Calculated properties

With HSE06+D3, we obtain for C20H10N2 (space group P-1) (at 2 GPa) a mean atomic volume of 9.2 Å3/atom. In experiments on C20H10N2 (P-1) at ambient pressure, the volume is 10.24 Å³/atom (100 K, diffraction). Calculations on Sc3N (space group R-3c, No. 167) (biaxially strained by -1.5% in the (10-10) plane) with PBEsol yield a mean atomic volume of 17.2 Å3/atom. Calculations on Pb4MnSe2Te3 (space group I4mm) with PBEsol (remark: not the ground state) yield a mean atomic volume of 29.6 Å3/atom. Calculations on TaNb3N4 (space group C2/c, No. 15) with r2SCAN yield a mean atomic volume of 10.7 Å3/atom. With MACE-MPA-0 (machine-learned potential), we obtain for MgSn4Se5 (space group I4/m, No. 87) a mean atomic volume of 26.7 Å3/atom. Calculations on Ge5Si3C6 (space group Cm) (+1% biaxial strain in the (001) plane) with PET-OMat-S (machine-learned potential) yield a mean atomic volume of 13.2 Å3/atom. Calculations on Co4NiPt4Cu (space group Cm, No. 8) (under 1.5 GPa pressure) with PBEsol yield a mean atomic volume of 12.6 Å3/atom. Calculations on Cu3AgPb2Te6 (space group P1, No. 1) (under uniaxial strain of -1.5% in the [001] direction) with SevenNet-0 (machine-learned potential) yield a mean atomic volume of 32.1 Å3/atom. With PBEsol, we obtain for Be4FeGe (space group F-43m) a mean atomic volume of 8.8 Å3/atom. With PBEsol, we obtain for Pb2Si5C5Sn2 (space group R3m, No. 160) a mean atomic volume of 16.6 Å3/atom. Calculations on HfTaIr6 (space group Fm-3m, No. 225) with r2SCAN yield a mean atomic volume of 15.1 Å3/atom. With r2SCAN, we obtain for Zn2SnPbAs2Sb2 (space group C2, No. 5) a mean atomic volume of 29.1 Å3/atom. Calculations on Ni3Ag2CuSn2 (space group Pm, No. 6) with PBEsol yield a mean atomic volume of 14.5 Å3/atom. With rVV10, we obtain for krypton (space group Fm-3m, No. 225) (under 6 GPa pressure) a mean atomic volume of 29.8 Å3/atom. With HSE06, we obtain for lanthanum dicarbide (space group C2/m, No. 12) a mean atomic volume of 15.6 Å3/atom. In the lab, LaC2 (I4/mmm) shows a volume of 16.95 Å³/atom (diffraction). Calculations on BeZn3S2Se2 (space group R3m) with r2SCAN yield a mean atomic volume of 19.7 Å3/atom. Calculations on Au4CoSn2S7 (space group C2, No. 5) with PBEsol (remark: not the ground state) yield a mean atomic volume of 22.9 Å3/atom. With r2SCAN, we obtain for InSbTe2 (space group C2/m, No. 12) a mean atomic volume of 37.8 Å3/atom. Calculations on Hf2Co6B (space group Fm-3m, No. 225) (biaxially strained by -0.75% in the (001) plane) with MACE-MPA-0 (machine-learned potential) yield a mean atomic volume of 11.9 Å3/atom. With PBEsol, we obtain for hafnium silicate (space group I4_1/amd, No. 141) (under uniaxial strain of -0.5% in the [001] direction) a mean atomic volume of 10.8 Å3/atom. Measurements on unstrained HfSiO4 (I41/amd) find a volume of 10.73 Å³/atom (diffraction). With PBEsol, we obtain for RuCo2Ni (space group Cm, No. 8) a mean atomic volume of 11.1 Å3/atom. Calculations on Pb7STe6 (space group C2/m, No. 12) with GFN1-xTB (tight binding) yield a mean atomic volume of 28.9 Å3/atom. Calculations on Ti2Rh (space group I4/mmm, No. 139) (under uniaxial strain of -3% in the [001] direction) with PBEsol yield a mean atomic volume of 14.7 Å3/atom. With r2SCAN, we obtain for Pt3Ge (space group I4/mcm, No. 140) (under 6 GPa pressure) a mean atomic volume of 14.9 Å3/atom.